Simulation summary

wurtzite mercury telluride (#186), -0.75% biaxial strain in the (11-20) plane / DFT (LDA) / energy relative to the unstrained cell: 0.750 meV/atom / mean in-plane stress, positive in tension: -0.484 GPa
calcite (calcium carbonate) / DFT-r2SCAN / hole mass (harmonic mean over directions): 2.665 m_e
HfZr3O8 (Amm2) / DFT-r2SCAN / mean electron effective mass: 0.87 electron masses
Sr3Zr3In2N2 (#115) / PET-MAD-S 1.6 (machine-learned potential) / formation energy: -0.67 eV per atom
La2RuAlO6 (#87), +1.2% uniaxial strain along [001] / DFT-PBE / lattice constant a: 5.465 Å / lattice constant c: 7.976 Å / density: 6.995 g/cm³ / mean distance to the nearest neighbour: 2.043 Å / shortest distance from La to its first shell of neighbours: 2.503 Å / longest distance from La to its first shell of neighbours: 2.733 Å
HfPtS2Se2 (C2/m) / PBE+D3(BJ) / density: 7.825 g/cm³ / mean distance to the nearest neighbour: 2.488 Å / lattice constant b: 3.664 Å / lattice constant c: 6.016 Å / β of the conventional cell: 112.4 ° / mean distance from the Hf site to its 6 nearest neighbours: 2.586 Å
indium(III) oxide (#152), +1% biaxial strain in the (11-20) plane / MACE-MPA-0 (machine-learned potential) / volume: 12.9 Å³ per atom [experiment: unstrained In2O3 (R-3c): volume 12.61 Å³/atom (diffraction)]
TiSiO4 (Cmmm) / GW (G0W0@PBEsol) / calculated smallest direct gap: 2.941 eV
zinc selenide, -4.5% biaxial strain in the (001) plane, other dimensions held / GW (G0W0@PBEsol) / calculated band gap: 2.44 eV [experiment: unstrained ZnSe (zincblende, F-43m): band gap 2.67 eV]
PtIrNi2Si4 (#6) / DFT-PBEsol / formation energy: -0.67 eV per atom
YAlN2 (#166) / PET-MAD-S 1.6 (machine-learned potential) / formation energy: -1.51 eV per atom
Ca4P2O (#139) / DFT-PBEsol / bulk modulus: 66 GPa
W2AuAl5 (P4/mmm), at 5 GPa / DFT-PBE / change in volume: -2.985 %
Ga7P4As3 (#160) / DFT-PBE / hole mass (harmonic mean over directions): 0.133 m_e
In2GaAlP4 (Pm) / revTPSS / calculated smallest direct gap: 1.312 eV
ScAl6C2Te2 (#6) / DFT-PBEsol / calculated band gap: 0.00 eV
ordered Hg0.5Zn0.5S (#156), +1.5% uniaxial strain along [11-20] / LDA (VWN) / calculated smallest direct gap: 0.243 eV
Pt2Sn (#194), at 20 GPa / DFT (LDA) / density of states within about 0.2 eV of the Fermi level: 0.381 states/eV per atom
magnesium selenate (#63) / DFT-r2SCAN / lowest optical phonon at the zone centre (negative if imaginary): 120.6 cm⁻¹
K4As3 (#63) / PET-OMat-S (machine-learned potential) / shear modulus (Hill average): 10.33 GPa / Young's modulus (Hill average): 25.52 GPa / Poisson's ratio (Hill average): 0.236 / longitudinal speed of sound in a polycrystal: 3.360 km/s / transverse speed of sound in a polycrystal: 1.976 km/s / elastic Debye temperature: 200.9 K
HfTiO4 (Pc), +1% uniaxial strain along [100], other dimensions held / DFT-PBE (remark: doubtful: the k-points may have missed a band edge, or a crossing of bands) / hole mass (harmonic mean over directions): 2.841 m_e
MoReSe3S, freestanding sheet, +2.4% uniaxial strain along a shortest lattice vector, other dimensions held / PET-MAD-S 1.6 (machine-learned potential) / energy relative to the unstrained cell: -7.747 meV/atom / uniaxial stress, positive in tension: -0.362 N/m
Ga5Sb2As3 (I-4m2) / DFT (LDA) / calculated band gap: 0.00 eV [experiment: GaAs0.6Sb0.4 (alloy, F-43m): band gap 0.95 eV (298 K, E0 transition; flash-evaporated films and bulk samples, optical measurement)]
CdGeO2 (#129), on the lattice of CdSnO2 / r²SCAN+rVV10 / mean distance to the nearest neighbour: 2.196 Å / mean distance from the Ge site to its 4 nearest neighbours: 2.195 Å